{"formula": "TbPd2Sn", "sg": "Fm-3m", "xc": "r2SCAN", "atomic volume [Å³/atom]": 19.3, "experiment": "volume 19.10 Å³/atom (diffraction)"}
{"formula": "Bi3InS6", "sg": "P21/m", "xc": "r2SCAN+rVV10", "atomic volume [Å³/atom]": 25.4}